Computed values

Experiment gives AgBr (Fm-3m) a zone-centre TO phonon of 79.63 cm⁻¹. When rock-salt AgBr [Fm-3m] is calculated with revPBE, the νTO(Γ) is 51.6 cm⁻¹.
In experiments on WSi2 (I4/mmm), the bulk modulus is 222 GPa. We ran OFR2 on tetragonal WSi2 [I4/mmm] and found that its bulk elastic modulus is 232 GPa.
Experimentally, KHF2 (I4/mcm) has a volume of 13.68 Å³/atom (diffraction). We ran HSEsol on α-potassium acid fluoride [I4/mcm] and found that its cell volume per atom is 13.2 A^3/atom.
Experimentally, BeH2 (Ibam) has a volume of 8.09 Å³/atom (diffraction). When alpha-beryllium dihydride [Ibam] is calculated with LAK, the cell volume per atom is 8.1 A^3/atom.
When lanthanum oxide bromide [P4/nmm] is calculated with hybrid DFT (HSE06), the formation energy per atom is -3.17 eV atom⁻¹.
Experiment gives CuAl2 (I4/mcm) a bulk modulus of 117 GPa (powder, equation of state fit). When θ-copper dialuminide is calculated with HSE06+D3, the bulk elastic modulus is 116 GPa.
In experiments on GaTe (C2/m), the band gap is 1.7 eV (monoclinic). When monoclinic gallium monotelluride [C2/m] (on the r2SCAN+rVV10 structure) is calculated with HLE17, the calculated direct gap Eg^dir is 1.38 eV.
Experimentally, ScCo2 (Fd-3m) has a volume of 13.63 Å³/atom (diffraction). When C15 ScCo2 is calculated with PBE0, the cell volume per atom is 14.9 A^3/atom.
Measurements on CrS (C2/c) find a formation enthalpy of -155.6 kJ/mol (monoclinic, 298 K). We ran revPBE on monoclinic chromous sulfide and found that its formation energy per atom is -0.49 eV atom⁻¹.
As measured, VC0.5 (alloy, orthorhombic, Pbcn) has a Debye temperature of 490 K (calorimetric). We ran PBE0 on V2C [Pbcn] and found that its Debye temperature θD is 752 K.
Measurements on Tl3PS4 (Pnma) find a = 8.733, b = 10.849, c = 8.959 Å (diffraction, on the paper's own axes). When Tl3PS4 [Pnma] is calculated with hybrid DFT (HSE06), the a-axis length is 9.047 Å, the unit-cell edge length b is 11.138 Å and the lattice constant c is 9.206 Å.
As measured, LaCuOS (P4/nmm) has a = 3.996, c = 8.517 Å (powder, X-ray diffraction). When LaCuOS [P4/nmm] is calculated with revTPSS, the a-axis length is 3.965 Å and the lattice constant c is 8.410 Å.
When Tl2CeP2S7 [P21/c] is calculated with revPBE (remark: it relaxed far from the starting structure), the calculated direct gap Eg^dir is 0.29 eV.
When CrB2 (P6/mmm) is measured, the volume is 7.82 Å³/atom (diffraction). We ran PET-OMat (a learned potential that was trained on PBE), at its own relaxed structure and not DFT's on AlB2-type chromium diboride and found that its cell volume per atom is 7.6 A^3/atom.
Experiment gives KO2 (I4/mmm) a volume of 18.16 Å³/atom (diffraction). When tetragonal KO2 [I4/mmm] is calculated with vdW-DF3-opt2, the cell volume per atom is 16.3 A^3/atom.
We ran DFT-PBEsol on TeCl4 [C2/c] and found that its a-axis length is 17.595 Å, its unit-cell edge length b is 10.727 Å, its lattice constant c is 15.723 Å and its lattice angle β is 116.32 degrees.
Experiment gives AgF (Fm-3m) a zone-centre LO phonon of 9.6 THz (NaCl structure). We ran r2SCAN+D3 on rock salt argentous fluoride (remark: the same as its TO mode, since it is a metal in this method) and found that its ωLO(Γ) is 202 cm⁻¹.
Experimentally, Ba8Sn4S15 (Pca21) has a band gap of 2.31 eV (orthorhombic). When Ba8Sn4S15 [Pca21] is calculated with B3LYP, the calculated direct gap Eg^dir is 3.34 eV.
As measured, Nb2AlC (P63/mmc) has a longitudinal speed of sound of 7.165 km/s (211 MAX phase), a transverse speed of sound of 4.306 km/s (polycrystal, ultrasonic speeds of sound) and a Debye temperature of 540 K (211 MAX phase, calorimetric). We ran vdW-DF2 on 211 MAX phase Nb2AlC and found that its longitudinal sound speed is 6.88 km s⁻¹, its transverse speed of sound is 4.05 km s⁻¹ and its Debye temperature θD is 536 K.
We ran DFT-PBEsol on copper cobalt tin sulphide [I-42m] (remark: the same as without the splitting, since it is a metal in PBEsol) and found that its highest zone-center phonon frequency with LO-TO splitting is 335 cm⁻¹.
When cerium monosilicide [Pnma] is calculated with revPBE+D3, the m_spin(Ce) is 0.52 μB.
In the lab, RbBr (Fm-3m) shows a formation enthalpy of -394.6 kJ/mol, or -2.045 eV/atom (cubic, 298 K). We ran DFT-PBEsol on rock salt rubidium bromide [Fm-3m] and found that its formation energy per atom is -1.74 eV atom⁻¹.
When B4C [Cm] is calculated with DFT-PBE, the a-axis length is 8.775 Å, the unit-cell edge length b is 5.604 Å, the lattice constant c is 5.055 Å and the lattice angle β is 118.82 degrees.
When CoCO3 [R-3c] is calculated with vdW-DF-cx, the shear modulus of a randomly oriented polycrystal is 58.0 GPa, the polycrystalline Young's modulus E is 152 GPa, the isotropic Poisson ratio ν is 0.307, the elastic stiffness c11 is 253 GPa, the elastic stiffness c12 is 115 GPa and the elastic stiffness c13 is 83.7 GPa.
Experiment gives LiTi2O4 (Fd-3m) a Debye temperature of 685 K (spinel, 10 K, calorimetric, specific heat T^3 term). When spinel LiTi2O4 [Fd-3m] is calculated with DFT (LDA), the longitudinal sound speed is 7.91 km s⁻¹, the transverse speed of sound is 4.31 km s⁻¹ and the Debye temperature θD is 659 K.
In the lab, KY(TeO3)2 (Pnma) shows a = 13.563, b = 5.991, c = 8.56 Å (298 K, diffraction, on the paper's own axes). We ran DFT-PBE on KY(TeO3)2 [Pnma] and found that its a-axis length is 13.803 Å, its unit-cell edge length b is 6.057 Å and its lattice constant c is 8.991 Å.
In the lab, FeB (Pnma) shows a formation enthalpy of -71.1 kJ/mol (orthorhombic, 298.15 K). When beta-iron monoboride is calculated with HSE06+D3, the formation energy per atom is -0.19 eV atom⁻¹.
Measurements on KI (Fm-3m) find a bulk modulus of 12.15 GPa (rock salt, single crystal, 298 K, adiabatic, ultrasonic pulse). When KI [Fm-3m] is calculated with PET-OMAD, Reuss's bound at 300 K, on a structure that the potential relaxed and DFT didn't, the bulk elastic modulus is 10 GPa.
We ran BEEF-vdW, with its ensemble's spread on FeB-type YNi [Pnma] and found that its formation energy per atom is -0.47 eV atom⁻¹.
Measurements on FeSiO3 (Pbca) find a formation enthalpy of -1194.4 kJ/mol, or -2.4758 eV/atom (ferrosilite, 298.15 K). When orthoferrosilite (iron(II) metasilicate) is calculated with DFT (LDA) (remark: it relaxed far from the starting structure), the formation energy per atom is -2.23 eV atom⁻¹.
Measurements on SiC (F-43m) find a shear modulus of 192 GPa (zinc blende (3C, beta), quoted earlier experiment), a Young's modulus of 400 GPa (β, ceramic), a Poisson's ratio of 0.17 (β), a C11 of 395 GPa (3C, single crystal) and a C12 of 142 GPa (zinc blende (3C, beta), quoted earlier experiment). When beta-carborundum is calculated with RPBE, the shear modulus of a randomly oriented polycrystal is 183 GPa, the polycrystalline Young's modulus E is 423 GPa, the isotropic Poisson ratio ν is 0.157, the elastic stiffness c11 is 374 GPa, the elastic stiffness c12 is 121 GPa and the elastic stiffness c13 is 121 GPa.
As measured, SrTa2O6 (Pnma) has a band gap of 4.4 eV (powder, diffuse-reflection absorption spectroscopy). When α-strontium metatantalate (on the r2SCAN structure) is calculated with evGW0, the calculated band gap Eg is 5.55 eV.